Calculated properties

Within PBEsol, LiLa2FeO6 [R-3] (remark: not the ground state) is found to have a volume of 11.0 Å³ per atom.

TiPdSi [Pnma, #62] was studied in r²SCAN, where its shear modulus (Hill average) equals 94.00 GPa, its Young's modulus (Hill average) equals 239.8 GPa, its Poisson's ratio (Hill average) equals 0.276, its longitudinal speed of sound in a polycrystal equals 6.648 km/s, its transverse speed of sound in a polycrystal equals 3.699 km/s and its elastic Debye temperature equals 500.7 K.

SrMgGa4 [P6/mmm, #191] was studied in vdW-DF-cx, where its density of states within about 0.2 eV of the Fermi level equals 0.443 states/eV per atom.

Within LDA, TiMo2Co [Imm2] (spins up-down-up-down) is found to have a net moment of 0.00 μB per atom.

Within HSE06, Ta3Zr2CN4 [P3m1, #156] is found to have a volume of 11.4 Å³ per atom.

PdCuO2 [R-3m, #166] was studied in PBEsol+DMFT, where its largest lasting moment of a d shell in the paramagnet equals 0.663 μB, its largest instantaneous moment of a d shell equals 1.104 μB and its mass enhancement of the quasiparticles equals 2.208.

BaPdSe2O6 [C2/c, #15] was studied in HSE06, where its theoretical band gap equals 3.42 eV. In experiments on it, the band gap is 2.15 eV (powder, diffuse reflectance absorption edge).

Within SOGGA, Pb2LaTaO6 [R-3, #148] is found to have an elastic constant C33 of 138.9 GPa, an elastic constant C44 of 48.94 GPa, a Poisson's ratio (Hill average) of 0.328, a longitudinal speed of sound in a polycrystal of 4.214 km/s, a transverse speed of sound in a polycrystal of 2.131 km/s and an elastic Debye temperature of 287.2 K.

Within SevenNet-l3i5 (machine-learned potential), Hf3Zr3S2Se10 [Cm, #8] (remark: doubtful: it includes the strain energy of another functional's geometry) is found to have an energy of formation of -1.36 eV per atom.

Within r2SCAN+D3(BJ), WMo3S4Se2Te2 [P3m1, #156] (P3m1 ordered phase, 8% dissimilar pairs) is found to have a volume of 20.2 Å³ per atom.

dimolybdenum boride (Mo2B) [I4/mcm, #140] (at the lattice parameters of Mn2B) was studied in r²SCAN, where its density of states within about 0.2 eV of the Fermi level equals 0.454 states/eV per atom.

Within r²SCAN, Hf2SC MAX phase is found to have a density of 11.27 g/cm³, a mean distance to the nearest neighbour of 2.377 Å, a lattice constant a of 3.372 Å, a lattice constant c of 12.00 Å and a mean distance from the Hf site to its 3 nearest neighbours of 2.284 Å. Experiment gives it a = 3.36, c = 11.99 Å (MAX phase).

xenon (Xe) [Fm-3m, #225] was studied in DSH, where its theoretical smallest direct gap equals 10.21 eV. As measured, Xe (fcc, Fm-3m) has a band gap of 9.3 eV.

K4Na2SbBi [P-6m2, #187] (-3.6% [1-100] uniaxial strain) was studied in PBEsol (remark: doubtful: the gap is so narrow that the bands may be crossed or inverted), where its theoretical smallest direct gap equals 0.145 eV.

Within rMS-RPBEl, V6IrCo [I4/mmm, #139] (remark: doubtful: it includes the strain energy of another functional's geometry) is found to have an energy of formation of -0.28 eV per atom.

Sb2AsO2 [C2/m, #12] was studied in r2SCAN+D3(BJ), where its energy of formation equals -0.83 eV per atom.

Within r²SCAN, RuCoPbO6 [P-31c, #163] is found to have a net moment of 0.13 μB per atom.

LuPtC2 [P4/nmm] was studied in HSE06, where its theoretical band gap equals 0.00 eV.

Within WC, molybdenum disulfide (MoS2) [Pa-3, #205] (P = 2 GPa) is found to have a net moment of 0.57 μB per atom.

Within r²SCAN, Cd5HgS3Te3 [Cm, #8] (-1.6% biaxial strain parallel to (001)) is found to have a hole mass (harmonic mean over directions) of 0.237 m_e, an energy relative to the unstrained cell of 3.329 meV/atom and a mean in-plane stress, positive in tension of -1.024 GPa.

Ni3Ag6Sn2Bi [P3m1, #156] was studied in HSE03, where its theoretical band gap equals 0.00 eV.

Within GAM, Mg3Cd3S4Se2 [P3m1, #156] is found to have a mean electron mass of 0.20 electron masses.

Within PBEsol, SnGeTe2 [P4/mmm, #123] is found to have a shear modulus (Hill average) of 36.43 GPa, a Young's modulus (Hill average) of 88.61 GPa, an elastic constant C11 of 99.68 GPa, an elastic constant C12 of 57.34 GPa, an elastic constant C13 of 0.23 GPa and an elastic constant C33 of 153.3 GPa.

Within rVV10, Pb7SiC4 [P3m1, #156] is found to have a volume of 25.4 Å³ per atom.

Sn4TiS4Se6 [P3m1, #156] was studied in PET-OMat-S+D3(BJ) (machine-learned potential) (remark: without LO-TO splitting), where its top optical phonon equals 331 cm⁻¹.

Within PET-OMat-S (machine-learned potential), wurtzite germanium carbide [P63mc, #186] (-1.5% biaxial strain parallel to (0001)) is found to have an energy relative to the unstrained cell of 7.837 meV/atom and a mean in-plane stress, positive in tension of -7.056 GPa.

Pb3Te2Br2 [C2/m, #12] was studied in r²SCAN, where its transverse speed of sound in a polycrystal equals 1.133 km/s and its elastic Debye temperature equals 111.3 K.

GdAlH6 [R-3m, #166] was studied in SevenNet-l3i5 (machine-learned potential), where its elastic constant C44 equals 27.48 GPa, its Poisson's ratio (Hill average) equals 0.247, its longitudinal speed of sound in a polycrystal equals 5.193 km/s, its transverse speed of sound in a polycrystal equals 3.010 km/s and its elastic Debye temperature equals 485.2 K.

Within r²SCAN, Ga3AlNBi3 [Pmm2, #25] is found to have a volume of 25.2 Å³ per atom.

SrCu2O2 [I41/amd] (-1.5% biaxial strain in the (100) plane) was studied in rigid-ion Morse (force field), where its volume equals 13.4 Å³ per atom.

Within PBEsol, MgCdZn2O4 [Pm, #6] (+2% biaxial (010) strain at constant perpendicular cell length) (remark: without LO-TO splitting) is found to have a top optical phonon of 549 cm⁻¹.

Within SevenNet-0 (machine-learned potential), MgCrMn2B4 [Pmmm, #47] is found to have a volume of 8.8 Å³ per atom.